1. Ag1 Cu1 K2 Mg2 Se4 [P-1]: PET-OMat-S (machine-learned potential) (remark: doubtful: the cell and its end members may not have kept one structure) ΔE_mix vs. P2/c KMgCuSe2 and P2/c KMgAgSe2 -0.333 meV/atom
2. Ga2 In3 P1 Sb4 [Imm2], (100) surface plane, t_film = 8.8 Å: TASK ionization potential (IP) 4.67 eV
3. As1 Ca1 Mg2 P1 [P3m1], neutral phosphorus on the arsenic site, 45-atom supercell, elemental reference states: HSE06 (remark: doubtful: it includes the strain energy of another functional's geometry) formation enthalpy 0.04 eV
4. zirconium monosulfide [P4/nmm]: HSE06 density of states within about 0.4 eV of the Fermi energy 0.495 states/eV per atom
5. MgZnSe2 [P1]: HSE06 computed max. energy gap near E_F 2.905 eV, computed gap between the highest occupied and lowest unoccupied levels 2.905 eV
6. cadmium mercury zinc telluride (Cd2HgZnTe4) [Pm], neutral mercury vacancy defect, supercell of 32 atoms: LDA (remark: doubtful: the moment doesn't fit the electron count, so bands are partly filled on this k-mesh) total magnetization of the cell 0.739 μ_B, maximum local spin moment 0.132 μ_B
7. rutile MgF2 [P42/mnm], O substituting for F, 12.5% O: GW (G0W0@r2SCAN) computed max. energy gap near E_F 6.458 eV, computed gap between the highest occupied and lowest unoccupied levels 6.458 eV; vs experiment: undoped MgF2 (P42/mnm): band gap = 12.4 eV (reflectance)
8. magnesium boron nitride [P4/mmm], sodium at the magnesium position (5-fold site), substitution level 1/24: PBEsol (remark: doubtful) total magnetization of the cell 1 μ_B
9. molybdenum germanide (Mo2Ge3) [C2/m], neutral molybdenum self-interstitial, supercell of 30 atoms: r2SCAN density of states within about 0.4 eV of the Fermi energy 0.458 states/eV per atom
10. Pd-Au-In compound PdAu14In [Amm2], neutral hydrogen in an interstitial position, 32-atom supercell, elemental reference states: LDA (remark: doubtful: it includes the strain energy of another functional's geometry) formation enthalpy -0.02 eV
11. Mo-Ir-Pt-Al compound Mo3IrPtAl3 [R3]: r2SCAN a-axis lattice constant 6.935 Å, lattice parameter c 8.634 Å
12. LaPd2GaGe [P4/nmm], (100) surface, 8.6 Å film: r2SCAN+rVV10 density of states within about 0.2 eV of the Fermi energy 0.568 states/eV per atom
13. indium gallium aluminum nitride (InGa2Al4N7) [R3m], neutral aluminum vacancy defect (site 4 of 4), supercell of 42 atoms: DSH (remark: doubtful) computed max. energy gap near E_F 0.898 eV
14. As4 Ge1 Sn1 Zn2 [I-4]: SevenNet-0 (machine-learned potential) lowest zone-centre optic mode frequency (negative when imaginary) 64.00 1/cm
15. Pd2CuIn4 [R-3m], (10-11) surface, 7.3 Å film: r2SCAN density of states within about 0.2 eV of the Fermi energy 0.408 states/eV per atom
16. PdSnSe4 [C2/m], sheet, 1 layer: HISS CBM depth below vacuum 5.05 eV
17. MgY2Ag5 [I4/mmm], Zr substituting for Y, 1 in 8: PBEsol a-axis lattice constant 4.887 Å, lattice parameter c 13.32 Å, ⟨d_NN⟩ (dopant site, 14-fold coordination) 3.169 Å, volumetric strain based on volume per atom -1.180 %
18. cobalt nickel oxide (Co3NiO8) [R-3m]: HSE06 (remark: doubtful) computed electronic band gap 2.29 eV
19. K2PuCl6 [C2/m], S substituting for Cl (2-fold site), 1 in 24: r2SCAN total magnetization of the cell 15 μ_B, maximum local spin moment 4.332 μ_B
20. Pt-Ag compound PtAg8 [I4/mmm], (001) surface plane, t_film = 4.0 Å: SOGGA (remark: doubtful) WF 4.64 eV
21. La3PSe2 [Immm], (001) surface, 19.2 Å film: HSE06 WF 2.37 eV
22. Ge5Si2C [Cmm2], As substituting for C, 1 in 4: PBEsol density of states within about 0.4 eV of the Fermi energy 0.169 states/eV per atom
23. Ca-Ni-Sn compound Ca2NiSn2 [C2/m], arsenic at the tin position (9-fold site), substitution level 1/12: optPBE-vdW density of states within about 0.4 eV of the Fermi energy 0.522 states/eV per atom
24. Pd-Cu compound Pd7Cu3 [C2/m], neutral hydrogen in an interstitial position, 30-atom host supercell, Pd-rich regime: MACE-MPA-0 (machine-learned potential) formation enthalpy -0.20 eV
25. Ti-Al compound Ti2Al3 [P4/m]: PBEsol (remark: without LO-TO splitting) highest phonon wavenumber at q = 0 (without LO–TO splitting) 345 1/cm
26. wolframite-type gallium tantalate, (001) surface plane, t_film = 9.9 Å: r2SCAN surface energy σ 1.58 J m-2
27. Cd4 Hg1 S4 Se1 [Cm]: r2SCAN+rVV10 formation enthalpy -0.70 eV/atom
28. Cu2GeTe3 [Cm], Sn substituting for Te (next to 2 Cu and 2 Ge), 1 in 15: PBEsol density of states within about 0.4 eV of the Fermi energy 0.269 states/eV per atom
29. Fr-Rb-Cu-Ag compound Fr3RbCuAg3 [Fmmm]: HSE06 average volume per atom 46.6 Å^3/atom
30. LaRh6Ge4 [P-6m2]: PBEsol density of states within about 0.4 eV of the Fermi energy 0.416 states/eV per atom
31. ordered AlAs0.5Sb0.5 [P3m1], (11-20) surface plane, t_film = 4.2 Å: HSE12 CBM depth below vacuum 3.47 eV
32. Mg3Cd4S6Se [Cm], In substituting for Cd (site 1 of 4), 1 in 8: HSE06 substitution energy 1.36 eV